Nowotny–Juza LiZnP: calculated and measured properties

Volume. Measurements give 16.08 Å³/atom (diffraction). Calculations give 15.69 Å³/atom with HSE, 14.71 Å³/atom with LDA, 15.22 Å³/atom with GGA-PBEsol, 15.6 Å³/atom with TPSS, 15.46 Å³/atom with rSCAN, 15.64 Å³/atom with PBE0, 15.84 Å³/atom with GGA-PBE, 15.62 Å³/atom with the RPA on the volume (on r2SCAN's orbitals), 15.46 Å³/atom with vdW-DF-cx, 15.48 Å³/atom with r2SCANh, 15.48 Å³/atom with r²SCAN, 15.88 Å³/atom with MACE-MPA-0 (machine-learned potential), 14.51 Å³/atom with revPBE+D3 and 15.84 Å³/atom with PET-OMat-S (machine-learned potential).

Lattice constant a. Experiment gives 5.78 Å (antifluorite type), 5.755 Å (MgAgAs type) and 5.779 Å (MgAgAs type). Calculations give 5.749 Å with GGA-PBE, 5.683 Å with r2SCAN+D4, 5.705 Å with r2SCANh, 5.775 Å with rVV10, 5.716 Å with optB86b-vdW, 5.64 Å with PBE+D3, 5.703 Å with r²SCAN, 5.8 Å with revPBE, 5.73 Å with HSE, 5.674 Å with GGA-PBEsol, 5.77 Å with BEEF-vdW, 5.804 Å with B3LYP, 5.599 Å with LDA and 5.725 Å with PBE0.

Electron mobility at 300 K. Experiment gives 5.7 cm²/(V s). Calculations give 239.4 cm²/(V s) with PBEsol on HSE06 bands with spin–orbit coupling.